GaAlBN3 [P3m1] was studied in HSE06 hybrid DFT, where its calculated Eg equals 1.30 eV.
Within HSE06 hybrid DFT, GeBi4Te7 [P-3m1] (-0.5% uniaxial strain along [0001]) is found to have a calculated Eg of 0.70 eV. Experimentally, unstrained GeBi4Te7 (P-3m1) has a band gap of 0.22 eV (0 K, intrinsic conductivity against temperature).
MgCdSn2O6 [R3] (applied [11-20]–[0001] shear of +3.6%) was studied in HSE06@PBE, where its calculated Eg equals 3.11 eV.
SnGe3 [R3m] ((11-20) biaxial strain, ε = +1%) was studied in DFT (PBEsol), where its calculated Eg equals 0.00 eV.